First-principles data

1. In3AlO6 [R3], neutral H interstitial defect, 40 atoms per supercell: PBEsol maximum host-atom displacement Δr_max 0.248 Å
2. (100) W2MoSi6 surface [Fmmm], 6.8-Å-thick slab: PBEsol surface energy γ 2.5 J m-2
3. WCo2 [Fd-3m]: vdW-DF-cx near-Fermi-level density of states (DOS, window half-width ≈ 0.4 eV) 1.577 states/eV per atom, maximum local spin moment 0.001 Bohr magnetons
4. rutile VO2 [P42/mnm], (100) surface, 4.5 Å film: LDA avg. NN distance rNN 1.770 Å, slab thickness between the outermost nuclei 4.187 Å, smallest interatomic separation 1.767 Å
5. B5P3As2 [Imm2]: rSCAN (remark: doubtful: it includes the strain energy of another functional's geometry) ΔHf -0.3 eV/atom
6. In2Ga3AlAs6 [P1], neutral As-on-In antisite (site 2 of 2), 24-atom cell: r2SCAN average outward displacement of the defect's nearest neighbors 0.008 Å, maximum host-atom displacement Δr_max 0.110 Å
7. (10-10) Zr3C2N surface [P6_322], 14.6-Å-thick slab: LDA work function 3.5 eV
8. MgCdZnTe3 [P3m1]: PBE average electron effective mass 0.09 m_e
9. B-tantalum pentoxide: PBEsol ρ 8.760 g cm⁻³, avg. NN distance rNN 1.893 Å, unit-cell parameter a 12.82 Å, b-axis length 4.869 Å, c 5.525 Å, lattice angle β of the conventional cell 103.7 ° [experimental value: a = 12.785, b = 4.854, c = 5.528 Å (X-ray powder diffraction, on the paper's own axes); Ta2O5 (phase not stated): density 8.2 g/cm³ (given as specific gravity)]
10. (001) ScGaO3 surface [Pnma], 5.0-Å-thick slab: LDA VBM depth below vacuum 6.9 eV
11. In2PAs [P-4m2], neutral antisite P on the As sublattice, 32 atoms per supercell: HSE06@PBE computed largest energy gap near the Fermi level 0.779 eV, computed HOMO-LUMO gap 0.779 eV
12. SeS11 [C2]: PBE+D3(BJ) (remark: doubtful) average electron effective mass 1.33 m_e
13. (001) rock-salt sodium chloride surface, 8.4-Å-thick slab: r2SCAN surface energy γ 0.2 J m-2 [experimental value: surface energy 0.3 J/m² ((001) face, extrapolated to 0 K, cleavage or contact angle)]
14. Ga16GeAs15 [I-43m]: optB88-vdW computed largest energy gap near the Fermi level 0.284 eV, computed HOMO-LUMO gap 0.000 eV
15. AlCu, film, in (100) orientation,, around 11 Å in thickness: PBEsol unit-cell parameter a 3.639 Å, b-axis length 7.651 Å, avg. NN distance rNN 2.543 Å, distance between the outermost atomic planes 9.848 Å
16. Sc7InN8 [Cmmm], neutral F interstitial, 32-atom cell: PBE maximum host-atom displacement Δr_max 0.308 Å
17. Ta4CN [P-3m1], neutral antisite N on the C sublattice, 24 atoms per supercell: r2SCAN near-Fermi-level density of states (DOS, window half-width ≈ 0.4 eV) 0.368 states/eV per atom
18. WN (tungsten mononitride) [P6_3/mmc], Nb-on-W substitution (site 2 of 2), site fraction 1/16: PBEsol (remark: doubtful: the average over energy may be far from the value at the Fermi level itself, and can even change the other way) near-Fermi-level density of states (DOS, window half-width ≈ 0.4 eV) 0.343 states/eV per atom
19. NiCO3 [R-3c], neutral H interstitial, 40-atom cell: PBEsol (remark: doubtful) total magnetization of the cell 0.045 Bohr magnetons, maximum local spin moment 1.474 Bohr magnetons
20. GeSi4C [Imm2], (010) surface, 3.6 Å film: LDA avg. NN distance rNN 2.192 Å, slab thickness between the outermost nuclei 2.747 Å, smallest interatomic separation 1.920 Å
21. rock-salt rubidium fluoride, Cl-on-F substitution, site fraction 1/16: PBEsol unit-cell parameter a 5.682 Å, mean dopant-site bond length (CN = 6) 3.030 Å, relative change in volume per atom 3.926 %
22. InGa3AlAs5 [Imm2]: PET-MAD-S 1.6 (machine-learned potential) ΘD (elastic) 310.5 K
23. Co2NiCu2Al5 [P4mm]: PET-OMat-S (machine-learned potential) ΔHf -0.5 eV/atom
24. CdIn2Se4 [I-42m], (101) surface, 15.5 Å film: PBEsol electron affinity (EA) 4.9 eV